DFT results

We ran DFT-PBEsol on Pb6SiC5 (Cm) and found that its volume is 20.7 Å³ per atom. When gold monosulfide (AuS) (P63mc) is calculated with PW91, the volume is 22.8 Å³ per atom. When LiPdCd2 (Fm-3m) (at 5 GPa) is calculated with PET-MAD-S 1.6 (machine-learned potential), the volume is 16.1 Å³ per atom. In experiments on unstrained GaP (F-43m), the volume is 20.24 Å³/atom (diffraction). When wurtzite gallium monophosphide (+1.5% uniaxial strain along [1-100]) is calculated with PET-OMAD-S (machine-learned potential), the volume is 20.3 Å³ per atom. We ran PET-OMAD-S+D3(BJ) (machine-learned potential) on BaSrTi2O6 (I4mm) and found that its volume is 11.9 Å³ per atom. When ScZnTlC2 (P-4m2) is calculated with MACE-MPA-0 (machine-learned potential), the volume is 16.4 Å³ per atom. When SrCo2Cr2O8 (R-3) is calculated with PBE+U, the volume is 12.2 Å³ per atom. We ran r2SCAN+rVV10 on V3Sb2 (R-3m) and found that its volume is 17.6 Å³ per atom.